## monoclinic Au2Cu5 (space group C2/m, monoclinic), (100)-oriented surface, film 13.1 angstroms in thickness
DFT-PBE results
D(E) averaged from about 0.2 eV below to about 0.2 eV above E_F: 0.280 states/eV per atom

## monoclinic ScGa2Al3N6 (space group Cm, monoclinic)
DFT-PBEsol results
D_calc: 4.249 g/cm^3
average nearest-neighbor distance: 1.916 angstrom
a-axis lattice constant: 5.491 angstrom
length of lattice vector b: 9.539 angstrom
cell parameter along the c axis: 5.526 angstrom
interaxial angle β in the conventional cell: 109.3 degrees

## monoclinic Ti2GeO6 (space group C2, monoclinic)
LAK results
remark: doubtful: it includes the strain energy of another functional's geometry
mixing enthalpy with respect to P3221 TiO2 and P3221 GeO2: -3.390 meV per atom

## monoclinic Al5Ga3As4Sb4 (space group Pm, monoclinic)
AM05 results
enthalpy of formation: -0.2 eV per atom

## monoclinic TiNbSe2Te2 (space group Pm, monoclinic)
optB88-vdW results
D(E) averaged from about 0.4 eV below to about 0.4 eV above E_F: 0.549 states/eV per atom

## tetragonal RhCuAl4 (space group I422, tetragonal), (100)-oriented surface, film 9.0 angstroms in thickness
PET-OMAD-S (machine-learned potential) results
surface formation energy: 1.7 J/m²

## zinc-blende CdS (space group F-43m)
DFT-r2SCAN results
computed band-gap energy: 1.5 eV
experiment: band gap = 2.5 eV (cubic, 298 K)

## tetragonal TiZrN2 (space group P4/mmm, tetragonal), (110)-oriented surface, film 11.0 angstroms in thickness
r²SCAN+SOC results
E_vac − E_F: 2.3 eV

## WSi2, film with its surfaces parallel to the (001) planes, t ≈ 12 Å, outermost Si atoms replaced with As
DFT-PBEsol results
D(E) averaged from about 0.2 eV below to about 0.2 eV above E_F: 0.694 states/eV per atom

## SiC (space group P3m1), N substituting for C (site 2 of 5), 1 in 20
RPBE results
remark: doubtful
total spin magnetic moment of the cell: 0.050 Bohr magnetons
largest on-site spin moment: 0.006 Bohr magnetons

## tetragonal PbWS4 (space group I41/a, tetragonal), (001)-oriented surface, film 11.6 angstroms in thickness
DFT-PBEsol results
average nearest-neighbor distance: 2.312 angstrom
slab thickness between the outermost nuclei: 10.26 angstrom
closest atom–atom distance: 2.185 angstrom

## rhombohedral CrPI (space group R3m, rhombohedral)
DFT (LDA) results
computed band-gap energy: 0.0 eV

## ottemannite Sn2S3 (space group Pnma, orthorhombic), (010)-oriented surface, film 5.7 angstroms in thickness
DFT-PBEsol results
average nearest-neighbor distance: 2.439 angstrom
slab thickness between the outermost nuclei: 6.186 angstrom
closest atom–atom distance: 2.276 angstrom

## ilmenite CdSnO3 (space group R-3, rhombohedral), (11-20)-oriented surface, film 8.2 angstroms in thickness
DFT-PBEsol results
surface formation energy: 1.2 J/m²

## monoclinic RbTaO3 (space group C2/m, monoclinic)
DFT-PBEsol results
a-axis lattice constant: 9.609 angstrom
length of lattice vector b: 8.515 angstrom
cell parameter along the c axis: 8.121 angstrom
interaxial angle β in the conventional cell: 95.09 degrees
experiment: a = 9.589, b = 8.505, c = 8.135 Å (X-ray diffraction, on the paper's own axes)

## L12 FeCu3
PET-OMat-S (machine-learned potential) results
remark: not the ground state
atomic volume: 12 Å³ per atom

## trigonal MoSSe (space group P-3m1, trigonal), 2D form, 2 monolayers
PBE0@PBE results
ionization potential (IP): 5.1 eV

## cubic K4I3Cl (space group Im-3m, cubic)
PBE+D3 results
electron effective mass: 0.31 m0

## orthorhombic Y2Sc5InN8 (space group C222, orthorhombic)
SevenNet-0 (machine-learned potential) results
Voigt–Reuss–Hill shear modulus: 95.54 GPa
Hill Young's modulus E_H: 245.4 GPa
ν_VRH: 0.284

## trigonal InAlPSb (space group P3m1, trigonal), (11-20)-oriented surface, film 8.5 angstroms in thickness
DFT-PBE results
surface formation energy: 0.2 J/m²

## hexagonal InN, neutral vacant In site, 36-site supercell, μ_N at the N-rich limit
DFT-PBEsol results
formation energy E_f: 6.5 eV

## tetragonal Rb3BrI2 (space group P4/mmm, tetragonal)
PET-OMAD-S (machine-learned potential) results
atomic volume: 39 Å³ per atom

## tetragonal Pb2SeS (space group P4/mmm, tetragonal)
DFT-PBE results
Debye temperature Θ_D from the average sound velocity: 207.1 K

## Ni2GeSi (space group P21), (100) surface, 9.1 Å film
DFT (LDA) results
surface formation energy: 0.8 J/m²

## monoclinic InB2Al3P6 (space group Cm, monoclinic)
DFT-PBEsol results
atomic volume: 18 Å³ per atom

## monoclinic NiCu5 (space group C2/m, monoclinic), (010)-oriented surface, film 3.8 angstroms in thickness
DFT-r2SCAN results
remark: doubtful
D(E) averaged from about 0.2 eV below to about 0.2 eV above E_F: 0.521 states/eV per atom

## monoclinic InGaAlP3 (space group Cm, monoclinic)
SevenNet-0+D3(BJ) (machine-learned potential) results
lowest zone-center optical phonon frequency (negative if imaginary): 74.79 cm^-1

## rhombohedral Sc2OSeTe (space group R3m, rhombohedral), (11-20)-oriented surface, film 3.7 angstroms in thickness
DFT-r2SCAN results
ionization potential (IP): 5.8 eV

## monoclinic SnPtS4 (space group P2/m, monoclinic)
PBE+D3(BJ) results
atomic volume: 20 Å³ per atom

## cuprite-type Ag2O, (111)-oriented surface, film 5.4 angstroms in thickness
DFT-r2SCAN results
ionization potential (IP): 5.4 eV

## monoclinic SiO2 (space group C2, monoclinic), Ag-for-Si substitution (site 2 of 4), doped with 25% silver
DFT-PBE results
total spin magnetic moment of the cell: 1 Bohr magnetons
largest on-site spin moment: 0.299 Bohr magnetons

## cubic Yb4S3O (space group Pm-3m, cubic)
DFT-PBE results
remark: doubtful
atomic volume: 20 Å³ per atom